platinum dibismuthide (space group I4/mmm) | PET-MAD-S 1.6 (machine-learned potential) (remark: without LO-TO splitting) | highest-frequency Γ mode without LO–TO splitting: 98 cm^-1
SnSi$_4$ (space group Cm), neutral interstitial O ($\mathrm{O_{i}}$), 30-atom cell, Si-rich | PBEsol (remark: doubtful: it includes the strain energy of another functional's geometry) | defect formation energy: -3.02 eV
GeSiO4 (space group P21/c), (001) surface, 9.4 Å film | PBEsol | mean nearest-neighbour (NN) spacing: 1.732 angstrom | geometric slab thickness excluding atomic radii: 8.795 angstrom | shortest interatomic contact: 1.639 angstrom
BiSbTe$_3$ (space group R$\bar{3}$m), nanosheet, 1 layer | LDA | ionization energy: 5.33 eV
Ru$_2$Co$_3$Ir(10$\bar{1}$0) surface (space group P$\bar{3}$m1), 9.1 Å film | PBEsol | specific surface energy: 2.85 J/m²
Zn$_4$Mg$_2$S$_3$Se$_3$ (space group P3m1), Ga replacing Zn ($\mathrm{Ga_{Zn}}$) (site 2 of 4), 1 in 12 | mBJ | calculated largest spacing between adjacent energy levels near the Fermi level: 2.019 eV | calculated energy gap between occupied and unoccupied states: 0.279 eV
gallium(III) phosphide(1 1 0) surface, 5.8 Å film | PBE | EA: 4.90 eV; vs expt.: electron affinity 3.74 eV ((110) face, photoemission ionisation energy less the band gap)
TiWSi$_2$(0 1 0) surface (space group P$\bar{6}$m2), 4.5 Å film | r2SCAN (remark: doubtful: it includes the strain energy of another functional's geometry) | specific surface energy: 2.14 J/m²
CuAu-ordered AlGaN2 (space group P-4m2), C substituting for N, 1 in 16 | LDA | length of lattice vector a: 3.127 angstrom | cell length c: 4.412 angstrom | ⟨d⟩ from the doped site to its 4 NNs: 1.939 angstrom | relative change in volume per atom: 0.933 %
Sc4PdPt3Sb4 (space group P-43m) | PBEsol | longitudinal wave velocity of the polycrystalline aggregate: 4.682 km s⁻¹ | v$_t$ (polycrystal): 2.515 km s⁻¹ | θ$_D$ from elastic constants: 303.5 K
LiBGeO$_4$ (space group I$\bar{4}$) | PBE | calculated energy band gap: 4.52 eV
AuScSi (space group P$\bar{6}$m2), Ag replacing Au ($\mathrm{Ag_{Au}}$), 1 in 8 | r2SCAN | substitution energy: 1.03 eV
LiNaCl$_2$ (space group P4/mmm) | PBEsol | formation energy per atom: -1.84 eV/atom
ScGaO$_3$ (space group Cm), neutral Ga-on-Sc antisite ($\mathrm{Ga_{Sc}}$) (6-fold site), 30-atom cell | PBE | average outward displacement of the defect's nearest neighbors: -0.075 angstrom | largest atomic shift in the host crystal: 0.103 angstrom
CoFeP$_2$S$_6$ (space group C2), nanosheet, 1 layer | rev-vdW-DF2 | ionization energy: 5.29 eV
B1 aluminium nitride(0 0 1) surface, 12.2 Å film | PBE | calculated energy band gap: 3.33 eV; vs expt.: bulk AlN (hexagonal, P63mc): band gap 6.0 eV
chalcopyrite AgGaS2 (space group I-42d), neutral Ag interstitial, 32-atom cell, from the pure elements | RPBE (remark: doubtful: it includes the strain energy of another functional's geometry) | defect formation energy: 2.64 eV
Sb$_4$SeS$_3$Te$_2$ (space group Pm) | PET-MAD-S 1.6+D3(BJ) (machine-learned potential) | formation energy per atom: -0.20 eV/atom
AlGa$_3$As$_4$ (space group Cm), neutral vacant Ga site ($\mathrm{Vac_{Ga}}$) (site 1 of 3), 32-atom cell, from the pure elements | PBE (remark: doubtful) | defect formation energy: 3.17 eV
HfSSe (space group C2/m) | PBE+D3(BJ) | calculated smallest direct gap: 0.430 eV
Ir$_3$RhO$_8$ (space group Cmmm) | PBEsol | average DOS within approximately ±0.4 eV of the Fermi level: 0.480 states/eV per atom
tantalum(V) oxide (space group Pmmn), F replacing O ($\mathrm{F_{O}}$) (site 2 of 3), 5% F | AM05 (remark: doubtful) | total spin magnetic moment of the cell: 0.158 μB | maximum local spin moment: 0.049 μB
CdTi(1 0 0) surface (space group P4/nmm), 5.7 Å film | r2SCAN | average DOS within approximately ±0.2 eV of the Fermi level: 1.067 states/eV per atom
SnSi$_2$(1 1 0) surface (space group I4/mmm), 9.4 Å film | PW91+SOC (remark: doubtful: the k-mesh, or the interpolation on it, may be too coarse) | average DOS within approximately ±0.2 eV of the Fermi level: 0.460 states/eV per atom
InAl2Ga3N6 (space group P1) | PET-MAD-S 1.6+D3(BJ) (machine-learned potential) | Voigt–Reuss–Hill shear modulus: 105.8 GPa | E$_{Hill}$: 267.9 GPa | frequency of the highest optical mode at Γ in the computed cell: 739.9 cm^-1 | E$_{mix}$ (ref. InGa$_5$N$_6$ and InAl$_5$N$_6$, both R3): 1.123 meV atom⁻¹ | Poisson's ratio (Voigt–Reuss–Hill average): 0.265 | hardness (Vickers, empirical estimate): 15.98 GPa
SnGeO4 (space group P-421m), (001) surface, 12.2 Å film | MACE-MPA-0 (machine-learned potential) | specific surface energy: 2.09 J/m²
Ge$_2$SSe, nanosheet | r2SCAN | EA: 3.20 eV
TiZrSi$_2$(0 1 0) surface (space group Pmc2$_1$), 15.5 Å film | LDA | workfunction: 3.98 eV
CdPb$_3$Te$_4$ (space group R$\bar{3}$m), Sb replacing Cd ($\mathrm{Sb_{Cd}}$), 1 in 4 | PBE | calculated largest spacing between adjacent energy levels near the Fermi level: 0.362 eV | calculated energy gap between occupied and unoccupied states: 0.000 eV
niobium monoboride (space group I4/mmm) | PET-OMat-S (machine-learned potential) | cell volume per atom: 12.4 A^3/atom; vs expt.: NbB (Cmcm): volume 11.39 Å³/atom (diffraction)
B2 CuPd (space group Pm$\bar{3}$m) | PBE (remark: doubtful) | average DOS within approximately ±0.2 eV of the Fermi level: 0.624 states/eV per atom
NbTiO$_4$(1 0 0) surface (space group Cmmm), 6.6 Å film | r2SCAN (remark: doubtful: it includes the strain energy of another functional's geometry) | specific surface energy: 0.62 J/m²